Simulation summary

Formula & Space group & System & Method & Remark & Result & expt. \\
\hline
6H-zinc sulfide & - & - & PET-OMat-S (machine-learned potential) & - & elastic constant C44 30.45 GPa; VRH Poisson's ratio 0.289; isotropic aggregate VP 5.391 km/s; transverse sound velocity vt of the polycrystalline aggregate 2.935 km/s; elastic Debye temperature θD 357.9 K & ZnS (F-43m): Poisson's ratio = 0.32 (295 K, Voigt-Reuss-Hill average of measured elastic constants), transverse speed of sound = 2.78 km/s (from the shear modulus and density), Debye temperature = 346 K (from elastic constants, from measured elastic constants); ZnS (sphalerite, F-43m): longitudinal speed of sound = 5.36 km/s \\
ordered Hf0.25Zr0.5Ti0.25O2 & I-4 & (001) in-plane biaxial strain of +3% & PBEsol & - & volume 11.3 Å^3/atom & - \\
As2BaNi2 & C2/m & (001) in-plane biaxial strain of +1.6% & PBEsol & - & maximum distance from Ni to its first-shell neighbors 2.363 Å; perpendicular strain ε⊥ along the (001) normal -1.149 % & - \\
ordered FeSe0.5Te0.5 & P-3m1 & - & PW91 & doubtful & D(E) averaged from about 0.2 eV below to about 0.2 eV above EF 1.068 states/eV per atom & - \\
willemite-II silicon nitride & - & - & GLLB-SC & doubtful & harmonic mean of the directional hole effective masses 1.562 mₑ & - \\
ordered Cd0.125Zn0.875S0.75Te0.25 & P3m1 & (11-20) in-plane biaxial strain of +0.5% & Stillinger-Weber (force field) & - & E_strain 0.543 meV/atom; mean in-plane stress σ∥ (positive = tensile) 0.758 GPa & - \\
Li7Sn2 & Cmmm & +0.5% uniaxial strain along [010] & rev-vdW-DF2 & - & D(E) averaged from about 0.4 eV below to about 0.4 eV above EF 0.179 states/eV per atom; E_strain 0.058 meV/atom; σ_uniaxial (tensile > 0) 0.284 GPa & - \\
Al2BaHfO6 & P4/mmm & at p = 5 GPa & optB86b-vdW & doubtful & harmonic mean of the directional hole effective masses 1.868 mₑ & - \\